| formula | space group | system | expt. | functional | volume [Å³/atom] |
|---|---|---|---|---|---|
| GeHf4Si | I422 | - | - | DFT (r2SCAN) | 19 |
| Ga3Al2N4P | R3m | -1% biaxial strain in the (10-10) plane | - | r2SCAN+D3(BJ) | 12 |
| HfSiC2 | P3m1 | -1% uniaxial strain along [0001] | - | DFT (r2SCAN) | 13 |
| TaV intermetallic | P4/nmm | SL with (m, n) = (2, 2) | - | vdW-DF3-opt2 | 16 |
| AlGeSe | R-3m | - | - | PET-OMat-S+D3(BJ) (machine-learned potential) | 24 |
| AgNi2AlO4 (silver nickel aluminum oxide) | I-42m | - | - | DFT (r2SCAN) | 12 |
| TiSnTe | P4/nmm | - | - | OFR2 | 22 |
| Ba2Pd2SeTe | C2/m | - | - | DFT (r2SCAN) | 28 |
| CaMgSn intermetallic | F-43m | - | CaMgSn (Pnma): volume 26.68 Å³/atom (diffraction) | DFT-PBEsol | 29 |
| BaCu2AlS4 (barium copper aluminum sulfide) | I-42m | - | - | DFT-PBEsol | 20 |
| Ag2ZnSiO4 | Pc | +1.5% biaxial strain in the (001) plane | unstrained Ag2ZnSiO4 (Pc): volume 12.98 Å³/atom (diffraction) | DFT (r2SCAN) | 13 |
| La2Au3Sb (lanthanum gold antimonide) | Pmm2 | - | - | DFT-PBEsol | 24 |
| AsCdGeP | I212121 | - | - | PET-MAD-S 1.6 (machine-learned potential) | 24 |
| Sn3S4Se2 | C2/m | -4.5% uniaxial strain along [010] | - | DFT (LDA) | 22 |
| Ga5InP3Sb3 | P3m1 | - | - | MACE-MPA-0 (machine-learned potential) | 26 |
| Mg2Cd3ZnSe6 | P-4m2 | - | - | DFT-PBEsol | 26 |